| compound | space group | system | method | remark | electron work function [eV] | observed |
|---|---|---|---|---|---|---|
| PdCoO2 delafossite | - | (11-20) facet, slab thickness = 7.0 Å | LDA | - | 5.04 | PdCoO2 (R-3m): work function 7.8 eV (single crystal, (0001) face, scanning tunnelling microscopy) |
| Ge1 Sn1 | - | thin film exposing the (100) face, roughly 11 Å in thickness, outermost Sn sites occupied by Ta | r²SCAN | - | 4.17 | - |
| orthorhombic Fe1 Mo1 | Cmme | (010) facet, slab thickness = 4.2 Å | GGA-PBE | - | 4.51 | - |
| tetragonal Mo2 W1 | I4/mmm | (001) facet, slab thickness = 4.7 Å | GGA-PBE | - | 3.97 | - |
| orthorhombic Cu1 In4 | Ccce | (110) facet, slab thickness = 8.2 Å | LDA | - | 4.16 | - |
| monoclinic As1 P1 S6 V2 | Cm | two-dimensional (2D) nanosheet, 1-layer slab | LDA | doubtful | 4.92 | - |
| monoclinic As2 Br2 Pt1 Ta1 | Pm | two-dimensional (2D) nanosheet, 1-layer slab | PBE+D3(BJ) | doubtful | 4.81 | - |
| monoclinic Hf1 Se2 Te2 Zr1 | C2/m | two-dimensional (2D) nanosheet, 1-layer slab | GGA-PBE | - | 4.85 | - |